First-principles data

| crystal | symmetry | functional | result | lab value |
|---|---|---|---|---|
| half-Heusler LiAlSn | - | r2SCAN meta-GGA | volume 22.0 Å³/atom | - |
| Cr2PoO6 | C2/c | r²SCAN+rVV10 | maximum local moment m_max 1.60 Bohr magnetons; saturation magnetic polarisation Js 0.00 T; energy of the lowest non-ferromagnetic order relative to the ferromagnetic state -17 meV per magnetic atom | - |
| Mo3O8 | Cmmm | r2SCAN meta-GGA | magnetic moment 0.00 μB/atom | - |
| LiNiPO4 | Cmcm | r²SCAN+U | maximum local moment m_max 1.73 Bohr magnetons; saturation magnetic polarisation Js 0.00 T; energy of the lowest non-ferromagnetic order relative to the ferromagnetic state -7 meV per magnetic atom | LiNiPO4 (olivine, Pnma): ordered moment = 2.2 μB (for Ni) |